First-principles data

In2TeS (Ima2)
functional: DFT-PBE
cell volume per atom: 30.5 Å³ per atom

BiNbN2Cl2 (Cmmm)
functional: DFT-PBE
cell volume per atom: 19.2 Å³ per atom

W3Mo2 (Fmmm)
functional: EAM (force field)
cell volume per atom: 15.8 Å³ per atom

GaAlAsSb (R3m), -2% uniaxial strain along [0001]
functional: PET-OMat-S (machine-learned potential)
cell volume per atom: 26.4 Å³ per atom

Sb4Se3S3 (Pmn21), -2.4% biaxial strain in the (010) plane
functional: DFT (LDA)
cell volume per atom: 24.3 Å³ per atom

Fe2ZrSi2 (I4/mmm)
functional: LAK
cell volume per atom: 13.9 Å³ per atom

Cs2LiTe3 (Cmcm)
functional: DFT-PBEsol
cell volume per atom: 45.1 Å³ per atom

RbLuV2O7 (P4/mmm)
functional: PBE+U
cell volume per atom: 13.3 Å³ per atom

Al4As3P (P3m1)
functional: GFN1-xTB (tight binding)
cell volume per atom: 21.5 Å³ per atom

B2 MgLu
functional: DFT-r2SCAN
cell volume per atom: 25.7 Å³ per atom
measured: volume 25.33 Å³/atom (diffraction)

ScTaO4 (Cmc21)
functional: SevenNet-l3i5 (machine-learned potential)
cell volume per atom: 13.1 Å³ per atom

CoCuSi2 (Pmc21)
functional: DFT-PBEsol
cell volume per atom: 12.2 Å³ per atom

AlBP2 (P-6m2)
functional: vdW-DF-C09
cell volume per atom: 19.9 Å³ per atom

InHgAsS3 (Cc), +1.5% biaxial strain in the (001) plane
functional: DFT-PBE
cell volume per atom: 26.7 Å³ per atom

CuSbOS (R3m), at 8 GPa
functional: SevenNet-0 (machine-learned potential)
cell volume per atom: 15.9 Å³ per atom

CeBi2FeO6 (R3), at 20 GPa
functional: DFT-PBEsol
cell volume per atom: 11.8 Å³ per atom